Calculated properties

HKS [No. 11] | GGA-PBEsol | lattice parameter a 4.279 Å | unit-cell edge length b 4.870 Å | c lattice constant 6.498 Å | ρ 1.806 g/cm³ | ⟨d_NN⟩ 1.874 Å | angle between the a and c axes of the conventional cell 101.5 deg; vs experiment: a = 4.306, b = 4.91, c = 6.538 Å (4 K, neutron powder diffraction, on the paper's own axes); HKS (R-3m): density = 1.68 g/cm³
L12 Fe3Ge, substitutional arsenic impurity at the germanium site, 25% As doping | GGA-PBEsol | lattice parameter a 3.588 Å | mean dopant–neighbour distance over the 12 closest atoms 2.544 Å | relative change in volume per atom 0.317 %
Na6O2ClI [P4/mmm] | GGA-PBE | lattice parameter a 4.640 Å | c lattice constant 9.282 Å | ρ 2.761 g/cm³ | ⟨d_NN⟩ 2.495 Å | average distance between Cl and its 12 nearest neighbours 3.231 Å
GeSe8Sn2Ti [No. 81] | GGA-PBE | lattice parameter a 6.133 Å | c lattice constant 10.25 Å
CuO [P42/mmc] | GGA-PBE | lattice parameter a 2.952 Å | c lattice constant 5.160 Å
Al2B3N4P [No. 8] | GGA-PBEsol | lattice parameter a 9.216 Å | unit-cell edge length b 2.899 Å | c lattice constant 7.234 Å
ordered TiGe0.5Si1.5 [No. 21], substitutional nickel impurity at the silicon site (next to 3 Ge, 6 Si and 5 Ti), 1 in every 12 substituted | GGA-PBEsol | lattice parameter a 8.252 Å | unit-cell edge length b 8.599 Å | c lattice constant 4.808 Å | mean dopant–neighbour distance over the 14 closest atoms 2.797 Å | relative change in volume per atom 0.042 %
Hf2CN [R-3m], O substituting for C, 1 in 7 | GGA-PBEsol | lattice parameter a 3.214 Å | c lattice constant 15.74 Å | mean dopant–neighbour distance over the 6 closest atoms 2.336 Å | relative change in volume per atom -0.490 %
SSb2Te2 [No. 160], substitutional bromine impurity at the sulfur site, 1 in every 7 substituted | PBE+D3(BJ) | lattice parameter a 4.185 Å | c lattice constant 28.98 Å | mean dopant–neighbour distance over the 3 closest atoms 3.074 Å | relative change in volume per atom 1.946 %
cinnabar-type CdTe | GGA-PBEsol | lattice parameter a 4.519 Å | c lattice constant 10.28 Å
NbSiC2 [P63mc], P substituting for C (next to 3 Nb and 1 Si), 1 in 16 | LDA | lattice parameter a 3.164 Å | c lattice constant 11.24 Å | mean dopant–neighbour distance over the 4 closest atoms 2.344 Å | relative change in volume per atom 2.194 %
Lu2O7Si2 [No. 12] | GGA-PBE | lattice parameter a 6.764 Å | unit-cell edge length b 8.869 Å | c lattice constant 4.761 Å | ρ 6.166 g/cm³ | ⟨d_NN⟩ 1.744 Å | angle between the a and c axes of the conventional cell 102.3 deg; vs experiment: a = 6.762, b = 8.835, c = 4.711 Å (293 K, X-ray diffraction, on the paper's own axes), density = 6.1 g/cm³ (type C (monoclinic), powder, X-ray density)
Nb2W2Se5Te3 [P3m1], Sb substituting for Te (site 1 of 3), 1 in 9 | PBE+D3(BJ) | lattice parameter a 3.428 Å | c lattice constant 25.87 Å | mean dopant–neighbour distance over the 3 closest atoms 2.774 Å | relative change in volume per atom -0.524 %
ordered W0.5Mo0.5Se0.5Te1.5 [No. 156] | rev-vdW-DF2 | lattice parameter a 3.478 Å | c lattice constant 13.81 Å
ordered Mg0.5Hg0.5Se0.5Te0.5 [No. 156] | GGA-PBEsol | lattice parameter a 4.448 Å | c lattice constant 7.215 Å | ρ 5.796 g/cm³ | ⟨d_NN⟩ 2.650 Å | smallest interatomic separation 2.572 Å
ordered Mg0.5Cd0.5WO4 [No. 3] | GGA-PBEsol | lattice parameter a 4.853 Å | unit-cell edge length b 5.804 Å | c lattice constant 5.020 Å | ρ 7.428 g/cm³ | ⟨d_NN⟩ 1.898 Å | average distance between Cd and its 6 nearest neighbours 2.252 Å
ordered Mg0.4Zn0.6O [No. 160] | GGA-PBEsol | lattice parameter a 3.230 Å | c lattice constant 39.41 Å
PtS2Se2Sn, freestanding sheet | GGA-PBEsol | lattice parameter a 3.666 Å | unit-cell edge length b 6.327 Å | ⟨d_NN⟩ 2.462 Å | height difference Δz between the highest and lowest atoms 3.103 Å | average distance between Pt and its 6 nearest neighbours 2.434 Å
Ag3Br4Li [No. 12] | GGA-PBE | lattice parameter a 13.56 Å | unit-cell edge length b 4.085 Å | c lattice constant 7.100 Å | ρ 5.573 g/cm³ | ⟨d_NN⟩ 2.860 Å | angle between the a and c axes of the conventional cell 99.94 deg
ordered Ge0.5Si0.5O2 [No. 113] | GGA-PBE | lattice parameter a 4.348 Å | c lattice constant 5.604 Å | ρ 5.163 g/cm³ | ⟨d_NN⟩ 1.801 Å | smallest interatomic separation 1.784 Å
NbPdSe6Ta [No. 8] | PBE+D3(BJ) | lattice parameter a 12.27 Å | unit-cell edge length b 3.347 Å | c lattice constant 10.32 Å | ρ 7.427 g/cm³ | ⟨d_NN⟩ 2.531 Å | angle between the a and c axes of the conventional cell 115.7 deg
SnBiSbTe4 [R3m] | rev-vdW-DF2 | lattice parameter a 4.406 Å | c lattice constant 41.67 Å | ρ 6.827 g/cm³ | ⟨d_NN⟩ 3.104 Å | average interlayer spacing 13.89 Å
orthorhombic PtSi | GGA-PBE | lattice parameter a 5.655 Å | unit-cell edge length b 3.629 Å | c lattice constant 5.992 Å | ρ 12.06 g/cm³ | ⟨d_NN⟩ 2.438 Å | smallest interatomic separation 2.438 Å; vs experiment: a = 5.577 Å (diffraction, on the paper's own axes), density = 12.4 g/cm³ (300 K)
Ta4N5 [I4/m] | GGA-PBEsol | lattice parameter a 6.821 Å | c lattice constant 4.259 Å | ρ 13.30 g/cm³ | ⟨d_NN⟩ 2.099 Å | smallest interatomic separation 2.068 Å; vs experiment: a = 6.835, c = 4.272 Å